Calculated properties

Within PBEsol0, 1T-PtS2 is found to have a calculated bandgap of 1.92 eV. As measured, it has a band gap of 0.7 eV (powder, quoted from Hulliger). Within PBEsol+DMFT, Ti2CrMn2Fe [C2/m] is found to have a max. long-lived d moment (PM state) of 0.822 μ_B, a largest unscreened (instantaneous) d-shell local moment of 2.225 μ_B and a quasiparticle mass enhancement of 1.752. tetragonal TiYSi [P4/nmm, No. 129] was studied in vdW-DF-cx, where its DOS within ~0.4 eV of EF equals 1.100 states/eV per atom. Within PBEsol, orthorhombic Be2CdS2Se [C222, No. 21] is found to have a volume of 16.6 Å³ per atom. ScTiCuGa [P4mm] was studied in LDA, where its DOS within ~0.2 eV of EF equals 0.981 states/eV per atom and its avg. Fermi velocity vF equals 1.880 10⁵ m/s. orthorhombic WNb2HfN4 [Pmm2, No. 25] was studied in optB88-vdW, where its DOS within ~0.2 eV of EF equals 0.214 states/eV per atom. Within PET-MAD-S 1.6 (machine-learned potential), Ba3In2O6 [I4/mmm] (+1.5% shear strain between [110] and [001]) (remark: without LO-TO splitting) is found to have a highest optical phonon frequency at Γ of 583 cm-1. Within PBEsol, tetragonal ZnNiRhHf [I-4m2, No. 119] is found to have a bulk modulus of 186 GPa. Mg2Hg2ZnS5 [R3m] was studied in PET-OMat-S (machine-learned potential), where its bulk modulus equals 55 GPa. Within PBEsol, rhombohedral CuCNTe [R3m, No. 160] is found to have a bulk modulus of 42 GPa. Within SG4, Sc2AlSi2 [P4/mbm] is found to have an enthalpy of formation of -0.81 eV atom⁻¹. Within PBEsol, trigonal Zn2STe [P3m1, No. 156] (remark: doubtful: the gap is so narrow that the bands may be inverted) is found to have an electron effective mass m* of 0.12 m_e. rhombohedral Cd3Hg4Se2Te5 [R3m, No. 160] was studied in r2SCAN, where its lowest optical-branch frequency at the BZ center (negative for an imaginary mode) equals 13.36 cm-1. Within MACE-MPA-0 (machine-learned potential), tetragonal Pt3W [I4/mmm, No. 139] (at 5 GPa) is found to have a volume of 15.3 Å³ per atom. Within PBEsol, W2TiMoSi4 [Pm] is found to have a DOS within ~0.2 eV of EF of 0.512 states/eV per atom, a Hill-averaged shear modulus GH of 113.0 GPa, a Young's modulus E in the Hill approximation of 289.3 GPa, a Poisson's ratio from the Hill-averaged bulk and shear moduli of 0.280, a polycrystalline longitudinal sound velocity of 6.332 km/s and an aggregate shear-wave velocity VS of 3.502 km/s. Within mBEEF, monoclinic MgSbS2Cl [C2/m, No. 12] is found to have a hole effective mass (harmonic mean over directions) of 2.145 m_e.